How well do first-principles methods describe CaCd2As2 (P-3m1)?

### Lattice constant a
| source | value | notes |
|---|---|---|
| DFT (r2SCAN) | 4.412 Å | calculated |
| DFT (PBE) | 4.452 Å | calculated |
| DFT (PBEsol) | 4.378 Å | calculated |
| experiment | 4.391 Å | - |

### Volume
| source | value | notes |
|---|---|---|
| DFT (r2SCAN) | 24.22 Å³/atom | calculated |
| hybrid DFT (HSE06) | 24.35 Å³/atom | calculated |
| PET-OMat-S (machine-learned potential) | 24.77 Å³/atom | calculated |
| PET-OMAD-S+D3(BJ) (machine-learned potential) | 22.33 Å³/atom | calculated |
| DFT (PBEsol) | 23.52 Å³/atom | calculated |
| DFT (PBE) | 24.81 Å³/atom | calculated |
| DFT-LDA | 22.56 Å³/atom | calculated |
| CHGNet 0.3.0 (machine-learned potential) | 24.92 Å³/atom | calculated |
| PBEsol+D3 | 22.9 Å³/atom | calculated |
| PET-MAD-S 1.6 (machine-learned potential) | 24.21 Å³/atom | calculated |
| r2SCAN+rVV10 | 23.83 Å³/atom | calculated |
| SevenNet-0 (machine-learned potential) | 25.01 Å³/atom | calculated |
| PET-MAD-S 1.6+D3(BJ) (machine-learned potential) | 23.64 Å³/atom | calculated |
| HSEsol | 23.49 Å³/atom | calculated |
| experiment | 23.99 Å³/atom | diffraction |

### Lattice constant c
| source | value | notes |
|---|---|---|
| DFT (r2SCAN) | 7.199 Å | calculated |
| DFT (PBEsol) | 7.085 Å | calculated |
| DFT (PBE) | 7.228 Å | calculated |
| experiment | 7.184 Å | CaAl2Si2 type, X-ray diffraction |

### Density
| source | value | notes |
|---|---|---|
| r2SCAN+rVV10 | 5.78 g/cm³ | calculated |
| HSEsol | 5.86 g/cm³ | calculated |
| DFT (r2SCAN) | 5.69 g/cm³ | calculated |
| DFT (PBE) | 5.552 g/cm³ | calculated |
| DFT (PBEsol) | 5.857 g/cm³ | calculated |
| hybrid DFT (HSE06) | 5.66 g/cm³ | calculated |
| experiment | 5.74 g/cm³ | CaAl2Si2 type, X-ray density, X-ray diffraction |